Calculated properties

Ba2MgAgAu4Zn4 (C2/m) was studied in HSE06, where its atomic volume equals 22.8 Å3/atom.

barium cadmium copper arsenide (BaCdCuAs2) (I-4m2) was studied in HSE06, where its atomic volume equals 23.5 Å3/atom.

Ag1 Li1 Se4 Si1 Zn1 (I-4) was studied in LDA, where its atomic volume equals 22.4 Å3/atom.

C2 N3 Zr5 (P-6m2) was studied in WC, where its atomic volume equals 12.7 Å3/atom.

As measured, unstrained AgAlO2 (P63/mmc) has a volume of 11.09 Å³/atom (diffraction). Within PBEsol+D3(BJ), silver aluminium oxide (P6_3/mmc) (uniaxial [0001] strain of +2%) is found to have an atomic volume of 10.9 Å3/atom.

Within HSE06, Cu4 Se5 Te1 (I4/m) is found to have an atomic volume of 18.6 Å3/atom.

Within SevenNet-0 (machine-learned potential), Br1 Cl3 Cs2 I2 Sn1 (Fmm2) (+2% (100) biaxial strain) is found to have an atomic volume of 41.1 Å3/atom.

ruthenium iridium silicide (Ru2IrSi3) (P4/mmm) was studied in MACE-MPA-0 (machine-learned potential), where its atomic volume equals 12.8 Å3/atom.

As measured, MnO (Fm-3m) has a volume of 10.99 Å³/atom (diffraction). manganous oxide (Cmc2_1) was studied in HSE06 (remark: doubtful: it relaxed to a cell whose proportions differ from the given one's by over 8%), where its atomic volume equals 13.2 Å3/atom.

Measurements on SrAu2 (Imma) find a volume of 24.15 Å³/atom (diffraction). Within optB86b-vdW, the Sr-Au compound SrAu2 (Fd-3m) is found to have an atomic volume of 22.8 Å3/atom.

ruthenium tungsten oxide (RuWO5) (Amm2) was studied in PET-MAD-S 1.6 (machine-learned potential), where its atomic volume equals 12.9 Å3/atom.

Al3 As2 Cd3 Sb1 Se3 (Cm) was studied in PBEsol, where its atomic volume equals 26.2 Å3/atom.

the Ta-V-Mn compound TaVMn (Imma) was studied in PBEsol, where its atomic volume equals 13.6 Å3/atom.

Within PBEsol, CsFeF6 (R-3m) is found to have an atomic volume of 17.3 Å3/atom.

As measured, MoGe2 (Pnma) has a volume of 15.65 Å³/atom (diffraction). Within optB88-vdW, beta-molybdenum digermanide is found to have an atomic volume of 16.0 Å3/atom.

the Ru-Ni compound RuNi4 (R-3m) was studied in HSE06 (remark: doubtful: the cell isn't fully relaxed), where its atomic volume equals 12.0 Å3/atom.

Within PBEsol, sodium palladium sulfide (Na2PdS2) (Immm) is found to have an atomic volume of 19.5 Å3/atom.

Hf2N (P-3m1) was studied in PBEsol, where its atomic volume equals 15.2 Å3/atom.

Within HISS, BaSrCu2Si2 (P-3m1) is found to have an atomic volume of 24.3 Å3/atom.

Within PET-MAD-S 1.6+D3(BJ) (machine-learned potential), francium lutetium telluride (FrLuTe2) (P6_3/mmc) is found to have an atomic volume of 37.9 Å3/atom.

In the lab, Nb3Sn (Pm-3n) shows a volume of 18.42 Å³/atom (diffraction). A15 Nb3Sn (Pm-3n) was studied in SCAN+rVV10, where its atomic volume equals 18.4 Å3/atom.

Within PBEsol, Bi6WO12 (R-3) is found to have an atomic volume of 15.1 Å3/atom.

Within PBEsol, the Ba-Ni-Ga compound BaNiGa2 (R-3m) is found to have an atomic volume of 21.9 Å3/atom.

Within PBEsol, the Ir-Co compound IrCo4 (R-3m) is found to have an atomic volume of 11.4 Å3/atom.

the Zr-Zn compound Zr3Zn (I4/mmm) was studied in PET-OMAD-S (machine-learned potential), where its atomic volume equals 19.8 Å3/atom.

Within PET-OMAD-S (machine-learned potential), KBrCl2 (R-3m) is found to have an atomic volume of 39.4 Å3/atom.

Au2BrI (P-421m) (-1% uniaxial strain along [110]) was studied in PET-MAD-S 1.6+D3(BJ) (machine-learned potential), where its atomic volume equals 29.4 Å3/atom.

Within r²SCAN, gallium aluminum phosphide (GaAl2P3) (Imm2) (uniaxial [100] strain of +2%) is found to have an atomic volume of 20.6 Å3/atom.

Experimentally, CuAl (C2/m) has a volume of 14.03 Å³/atom (diffraction). CuAl (Cmme) was studied in r2SCAN+SOC, where its atomic volume equals 13.2 Å3/atom.

Cd1 Mg1 S1 Se1 (Pmm2) (-2.25% (001) biaxial strain) was studied in HSE03, where its atomic volume equals 19.9 Å3/atom.

the Li-Mg-Sc-Pt compound Li3MgSc4Pt4 (P-1) was studied in PET-MAD-S 1.6 (machine-learned potential), where its atomic volume equals 17.4 Å3/atom.

Within PBEsol, the Ni-Rh-Al compound NiRhAl2 (R3m) is found to have an atomic volume of 13.5 Å3/atom.